Simulation summary

Ga3AlP2As2 (Amm2) was studied in DFT (PBE), where its mean atomic volume equals 22 Å3/atom.
SiSn (P63mc) (-0.5% equibiaxial strain in (0001)) was studied in TPSS, where its mean atomic volume equals 28 Å3/atom.
Within DFT (PBEsol), Pd3Pt2NiSi3 (Pm) is found to have a mean atomic volume of 14 Å3/atom.
As measured, unstrained CaF2 (Fm-3m) has a volume of 13.50 Å³/atom (100 K, diffraction). Within PET-OMat-S (machine-learned potential), CaF2 (Fm-3m) (-1% equibiaxial strain in (001)) is found to have a mean atomic volume of 14 Å3/atom.